Calculated properties

Rh₂ZnIn in P4/mmm
functional: LDA
lowest ω_opt(Γ) (< 0 if imaginary): 133.0 cm⁻¹

AlB2-type CrB2 in P6/mmm, +0.75% shear strain between [1-100] and [11-20]
functional: LDA
net magnetization: 0.00 Bohr magnetons per atom

tetragonal YC₂ in I4/mmm, +2% [110] uniaxial strain, lateral dimensions fixed
functional: HSE
remark: without LO-TO splitting
maximum zone-center phonon frequency (no LO-TO splitting): 1722 cm⁻¹

Sc₃IrGa₅ in P6̄2m
functional: PET-OMat-S (machine-learned potential)
bulk modulus: 97 GPa

AgAlTe₂ in P4₂/m
functional: WC
V/N: 33.1 Å³ per atom
expt.: AgAlTe2 (I-42d): volume 29.31 Å³/atom (diffraction)

A15 V₃Au
functional: PBEsol+DMFT
long-time d-shell moment in the paramagnet (maximum over sites): 0.531 Bohr magnetons
largest unscreened (instantaneous) d-shell local moment: 1.991 Bohr magnetons
effective mass enhancement: 1.517

Ni₂In₂SnSb in P4̄m2
functional: MACE-MPA-0 (machine-learned potential)
modulus of rigidity (Hill average): 30.59 GPa
isotropic Young's modulus in the Voigt–Reuss–Hill (VRH) scheme: 80.21 GPa
stiffness matrix element C11: 108.7 GPa
stiffness matrix element C12: 63.50 GPa
stiffness matrix element C13: 43.55 GPa
stiffness matrix element C33: 118.5 GPa

Hf₂MnAu in P4/mmm
functional: PET-OMat-S (machine-learned potential)
V/N: 17.7 Å³ per atom

ordered PbS₀.₄Se₀.₆ in R3̄m
functional: HISS+SOC
calculated minimum direct energy gap: 0.352 eV

RbLiGeF₆ in P312, [0001]–[11̄00] shear strain: +2.4%
functional: TASK
calculated VBM–CBM gap: 9.32 eV

MgMo2Rh3 in P4/mmm
functional: MS-B86bl
formation energy per atom: -0.27 eV atom⁻¹

ScCN₂F in Cmcm
functional: PET-OMAD-S (machine-learned potential)
modulus of rigidity (Hill average): 50.52 GPa
isotropic Young's modulus in the Voigt–Reuss–Hill (VRH) scheme: 126.1 GPa
Poisson's ratio (Voigt–Reuss–Hill average): 0.248
longitudinal sound speed in the polycrystalline material: 6.700 km/s
isotropic aggregate V_S: 3.880 km/s
θ_D from elastic constants: 589.5 K

Nb₂Os in P3̄m1
functional: r²SCAN
lowest ω_opt(Γ) (< 0 if imaginary): 140.6 cm⁻¹

CsKScBiSe₄ in P2/m
functional: PET-OMAD-S (machine-learned potential)
bulk modulus: 38 GPa

ordered Ga₀.₈Al₀.₂As₀.₆Sb₀.₄ in R3m
functional: HSE
V/N: 25.3 Å³ per atom

ScZr₃ in Pmm2
functional: HSE
calculated VBM–CBM gap: 0.00 eV

KMgSbCl₆ in P312
functional: PET-MAD-S 1.6 (machine-learned potential)
remark: without LO-TO splitting
maximum zone-center phonon frequency (no LO-TO splitting): 287 cm⁻¹

Ti₆Ga₂C in P4/mmm, ε_[001] = -1%, uniaxial
functional: r²SCAN
avg. transverse strain ε_T: 0.275 %

ordered Cs₀.₅Rb₀.₅HS in Pm, +1.5% (100) biaxial strain
functional: GGA-PBEsol
strain energy: 0.679 meV per atom
average of the two in-plane principal stresses (tension taken as positive): 0.263 GPa

CsEuS₂ in P6₃/mmc
functional: PBEsol+SOC
net magnetization: 1.49 Bohr magnetons per atom

CaZrO₃ in R3c
functional: GGA-PBEsol
calculated minimum direct energy gap: 4.529 eV

Sc₄BiTe₄ in C2/m
functional: vdW-DF-cx
remark: doubtful: it includes the strain energy of another functional's geometry
formation energy per atom: -1.17 eV atom⁻¹

Fr₃YF₆ in I4/m
functional: GGA-PBEsol
remark: without LO-TO splitting
maximum zone-center phonon frequency (no LO-TO splitting): 456 cm⁻¹

BiSe₂S₃F in P1
functional: r2SCAN+D3(BJ)
calculated minimum direct energy gap: 0.655 eV

SrMgO2 in P4/nmm, on the lattice of BaMgO2
functional: GGA-PBEsol
remark: without LO-TO splitting
maximum zone-center phonon frequency (no LO-TO splitting): 541 cm⁻¹

CaPtZn₂ in P4/mmm
functional: HSE
lowest ω_opt(Γ) (< 0 if imaginary): -41.51 cm⁻¹

C2GeSi7 in Imm2
functional: PET-OMat-S (machine-learned potential)
modulus of rigidity (Hill average): 69.44 GPa
isotropic Young's modulus in the Voigt–Reuss–Hill (VRH) scheme: 172.1 GPa
Poisson's ratio (Voigt–Reuss–Hill average): 0.239
theoretical Vickers hardness (H_v, empirical model): 10.49 GPa
longitudinal sound speed in the polycrystalline material: 8.236 km/s
isotropic aggregate V_S: 4.823 km/s

Li₂BaSnTe₂Se₂ in Fmm2, in the Li₂SrSnTe₂Se₂ lattice
functional: r²SCAN
static ε_r: 10.4

BaSr3Pd in Pm-3m
functional: LDA
remark: doubtful: the cell isn't fully relaxed
formation energy per atom: -0.22 eV atom⁻¹

KLi₂F₃ in Immm
functional: GGA-PBEsol
static ε_r: 8.0

Y₃FeZn₂ in P4/mmm
functional: PET-OMat-S (machine-learned potential)
V/N: 21.7 Å³ per atom

In6BP4As3 in R3m
functional: r2SCAN+rVV10
V/N: 24.6 Å³ per atom